intermetallic LiZn3 (P63/mmc, hexagonal); HSE12s; calculated band-gap energy: 0.00 eV
CuAlTe2 (I-42d), -2.4% biaxial strain in the (001) plane, other dimensions held; M11; calculated band-gap energy: 6.51 eV; vs experimental value: unstrained CuAlTe2 (I-42d): band gap = 2.06 eV
Cs2AcLaTeS3 (Pm, monoclinic), in the unit cell of Cs2AcLaSeS3; PBEsol0; calculated band-gap energy: 3.22 eV
Zr3TiO (zirconium titanium oxide) (Pm-3m, cubic); SCAN+rVV10; calculated band-gap energy: 0.00 eV
SiGe3 (Imm2, orthorhombic); DFT (PBEsol); calculated band-gap energy: 0.00 eV
BaGa2Sb (barium gallium antimonide) (P4mm, tetragonal); r2SCAN+D3(BJ); calculated band-gap energy: 0.00 eV
Mg2HgZn2Se5 (magnesium mercury zinc selenide) (I-4m2, tetragonal), pressurized to 1.5 GPa; hybrid DFT (HSE06); calculated band-gap energy: 1.99 eV
HfPdZn2 (F-43m); DFT (PBEsol); calculated band-gap energy: 0.00 eV
RhBiS (rhodium bismuth sulfide) (P213, cubic); B1WC; calculated band-gap energy: 1.11 eV
RbCsMgBrCl3 (I4mm); DFT (r2SCAN); calculated band-gap energy: 5.30 eV
intermetallic Ru2PtAl3 (Cmmm, orthorhombic), pressurized to 4.5 GPa; DFT-LDA; calculated band-gap energy: 0.00 eV
Sr2IrGaN (strontium iridium gallium nitride) (P4/mmm, tetragonal); hybrid DFT (HSE06); calculated band-gap energy: 0.00 eV
ScAgSe2 (scandium silver selenide) (R3m, rhombohedral); B3LYP; calculated band-gap energy: 2.17 eV
SrAl2O4 (strontium monoaluminate) (Pnma, orthorhombic); DFT (PBEsol); calculated band-gap energy: 4.51 eV; vs experimental value: SrAl2O4 (P21): band gap = 6.5 eV
Cs2AgRhH6 (cesium silver rhodium hydride) (P-3m1, trigonal); WC; calculated band-gap energy: 2.59 eV
MgIn2Se4 (magnesium indium selenide) (I-42m, tetragonal), +1.6% (110) biaxial strain, out-of-plane dimension fixed; hybrid DFT (HSE06); calculated band-gap energy: 1.91 eV